Calculated properties

[DFT-r2SCAN] Hg6S4SeTe (space group No. 156), -2% axial strain in the [11-20] direction: strain energy = 1.244 meV per atom, σ_uniaxial (tensile > 0) = -0.757 GPa
[DFT-r2SCAN] ZnGeSe (space group P3m1): ΔE_f = 0.0 eV/atom
[DFT-PBEsol] Hg2Be4SeTe5 (space group No. 156): bulk elastic modulus = 52 GPa
[PET-OMat-S (machine-learned potential)] L10 MnPd (remark: not the ground state; without LO-TO splitting): highest-frequency Γ mode without LO–TO splitting = 203 cm-1
[r2SCAN+D3(BJ)] C18H8N4Se2 (space group No. 12): average DOS within approximately ±0.4 eV of the Fermi level = 0.122 states/eV per atom
[DFT-r2SCAN] ZnCdSi2As4 (space group No. 82): volume per atom = 23 A^3/atom
[DFT-HSE06] Sr-Li-Sn compound SrLiSn (space group No. 187): theoretical VBM–CBM gap = 0.0 eV
[SevenNet-l3i5 (machine-learned potential)] FeCo3 (space group I4/mmm): bulk elastic modulus = 160 GPa
[DFT-r2SCAN] AgCrTe2 (space group R-3m): theoretical VBM–CBM gap = 0.0 eV
[DFT-r2SCAN] Co-Sn-Al compound Co6Sn5Al (space group No. 65): net magnetic moment μ = 0.4 μB per atom
[DFT-r2SCAN] Ce-Ir compound CeIr3 (space group No. 166), -0.8% axial strain in the [11-20] direction: volume per atom = 18 A^3/atom; vs experimental value: unstrained CeIr3 (R-3m): volume 17.65 Å³/atom (diffraction)
[PET-MAD-S 1.6 (machine-learned potential)] Al5InN6 (space group P2/m): ΔE_f = -1.1 eV/atom
[DFT-PBEsol] sodium antimony disulfide (space group No. 12) (remark: doubtful: the gap is so narrow that the bands may be inverted): effective mass of electrons = 0.05 m₀
[optPBE-vdW] Fe-Pb compound FePb (space group No. 191), FM configuration: net magnetic moment μ = 1.2 μB per atom
[DFT-PBEsol] wolframite-type InVO4 (space group P2/c), +2.4% biaxial strain in the (001) plane: effective mass of electrons = 1.75 m₀
[DFT-PBEsol] Cr-Au compound Cr5Au3 (space group No. 123) (remark: doubtful): lowest optical-branch frequency at the BZ center (negative for an imaginary mode) = 55.96 cm-1